DFT results

| formula | symmetry | case | method | volume [Å³ per atom] | lab value |
|---|---|---|---|---|---|
| ordered BaSe0.8Te0.2 | I4/m | - | HSE06 | 37.9 | - |
| Ba3NiNb2O9 | P-3m1 | -1.5% uniaxial strain along [11-20] | PBEsol | 13.1 | - |
| Hf2NbAl | Cmcm | - | PBEsol | 18.8 | - |
| In2GaAlP4 | R3m | -1.6% (0001) biaxial strain | PBEsol | 22.3 | - |
| ZrGa6 | Fm-3m | - | LDA | 17.8 | - |
| CaH4O2Br2 | C2/m | - | PBEsol | 18.4 | - |
| Pt7Ni4 | P-1 | - | EAM (force field) | 13.3 | - |
| PtPdNi2SiGe3 | Pm | - | optB88-vdW | 15.3 | - |
| Sc4GeTe3 | Pm-3m | - | MACE-MPA-0 (machine-learned potential) | 24.4 | - |
| NbPtSi | Imma | - | MACE-MPA-0 (machine-learned potential) | 14.9 | NbPtSi (Pnma): volume = 15.00 Å³/atom (diffraction) |
| NaCaSbCl6 | P312 | - | r2SCAN | 27.8 | - |
| LaCoAl4 | Cmcm | - | PBEsol | 18.0 | LaCoAl4 (Pmma): volume = 18.40 Å³/atom (diffraction) |